{"formula": "ScIn2AlN4", "sg": "No. 65", "xc": "vdW-DF-cx", "mean electron mass [m_e]": 0.14}
{"formula": "KScHf2O6", "sg": "No. 38", "case": "at a pressure of 10 GPa", "xc": "GGA-PBE", "volume [Å³/atom]": 13.1}
{"formula": "willemite-II silicon nitride", "sg": "No. 220", "case": "+1% equibiaxial strain in (111)", "xc": "HSE06@PBE", "calculated smallest direct gap [eV]": 5.585, "lab value": "unstrained Si3N4 (γ, spinel, Fd-3m): band gap = 5.05 eV"}
{"formula": "delta-hafnium nitride", "xc": "GGA-PBEsol", "lattice constant a [Å]": 4.490, "density [g/cm³]": 14.12, "mean distance to the nearest neighbour [Å]": 2.245, "shortest distance from Hf to another atom [Å]": 2.245, "lab value": "a = 4.52 Å (experimental value quoted from Structure Reports), density = 13.94 g/cm³ (cubic, theoretical density)"}